rhombohedral Sb in R3̄m, rhombohedral / PBEsol / volume: 29.8 Å³/atom [experimental value: volume 30.14 Å³/atom (diffraction)]